First-principles data

[r2SCAN+rVV10] intermetallic MgPd5Ga2 (I4/mmm): formation energy from the elements = -0.63 eV atom⁻¹
[OFR2] intermetallic W6CoPtNi4 (Amm2), (100) in-plane biaxial strain of -4.5%: density of states N(E) averaged over approximately EF ± 0.4 eV = 0.843 states/eV per atom, strain energy Es = 113.4 meV atom⁻¹, direction-averaged in-plane stress σip (positive for tension) = -29.01 GPa
[DFT-PBEsol] intermetallic Co5Pb (Cmmm), FM state: density of states N(E) averaged over approximately EF ± 0.4 eV = 1.230 states/eV per atom, spin polarisation of the electronic states near the Fermi level = -53.34 %, largest local spin magnetic moment μ_spin = 1.496 μ_B
[DFT-PBEsol] ZrO2 (P3121): volume = 25.0 Å3/atom [experiment: ZrO2 (P21/c): volume 11.88 Å³/atom (diffraction)]
[HSE06+BSE] Mg3P2O8 (Cmce), (001) in-plane biaxial strain of -1%: binding energy Eb of the lowest-energy direct exciton = 0.920 eV, n at 589 nm including e–h interaction = 1.707 [experiment: unstrained Mg3P2O8 (farringtonite, P21/c): refractive index 1.54 (at 589 nm, least principal value, natural mineral)]
[HSE12s] Cu3AsS3Se (Cm), -2.25% biaxial strain in the (010) plane (remark: doubtful): calculated lowest direct bandgap = 0.859 eV
[DFT-PBEsol] K2CdCl4 (potassium cadmium chloride) (C2/m) (remark: doubtful): hole eff. mass (directional harmonic avg.) = 1.378 mₑ
[hybrid DFT (HSE06)] USb2 (uranium antimonide) (Pnma): magnetic moment per atom = 0.69 μ_B/atom